Compound; Space group; System; Functional; Volume [Å³ per atom]; experiment
simple hexagonal elemental silicon; P6/mmm; relaxed from Cmcm; r²SCAN+D4; 14.8; Si (Fd-3m): volume = 20.02 Å³/atom (300 K, diffraction)
VNb7; P4/mmm; -; DFT-HSE06; 17.3; -
Ba1 Cd1 Na1 P1; P4/nmm; -; PET-OMat-S (machine-learned potential); 30.0; -
HfZr7C4P; R3m; -; MACE-MPA-0 (machine-learned potential); 17.2; -
Co2 Si3 W1; P-4m2; (001) plane strained biaxially by +0.8%; DFT-HSE06; 13.3; -
Ir7 Ta1; Fm-3m; -; DFT-PBEsol; 14.4; -
N6 Sr1; P2₁/m; -; PET-OMAD-S (machine-learned potential); 14.0; -
TiAu8; I4/mmm; -; DFT-PBEsol; 16.8; -
HfZrNi2Au2Al2; P3m1; -; DFT (LDA); 15.7; -
As1 Li1 S1 Se1; Cm; -; optPBE-vdW; 21.3; -
Fr2AsOF5; I4mm; -2.4% uniaxial strain along [110]; PET-MAD-S 1.6 (machine-learned potential); 21.1; -
AgBiSb2Te4; Pmmm; -; DFT-r2SCAN; 30.5; -
fluorite-type lanthanum dihydride; -; -; DFT-HSE06; 15.0; volume = 15.17 Å³/atom (diffraction)
Cd1 Pb2 S2 Se2 Sn1; Pm; (100) plane strained biaxially by +0.8%; DFT-r2SCAN; 26.1; -
Cu1 S2 Se1 Y4; P2/m; -; DFT-PBEsol; 21.5; -
Co1 Mn1 Ti6; I4/mmm; P = 3 GPa; DFT-r2SCAN; 14.7; -
Ga3 Ni1; P4₂/mnm; -; SOGGA; 15.5; -
6R-tantalum disulphide; -; (0001) plane strained biaxially by -4.5%; rev-vdW-DF2; 17.6; unstrained TaS2 (Fmm2): volume = 35.06 Å³/atom (diffraction)
Mg2AlSi2; Immm; -1.6% uniaxial strain along [010]; DFT (LDA); 17.6; -
F6 Nb1 Zn1; Fm-3m; (001) plane strained biaxially by -1%; DFT-PBEsol; 15.5; -
Al5 Cu1 Ti4; P4/mmm; -; MACE-MPA-0 (machine-learned potential); 15.5; -
TaV2Si6; C222; -; vdW-DF3-opt2; 13.4; -
CaIn2Sb; P4/mmm; at 4.5 GPa; DFT-HSE06; 24.8; -
Cs1 Na2 O1 Se3 Ta1; Cm; P = 3 GPa; DFT-r2SCAN; 25.6; -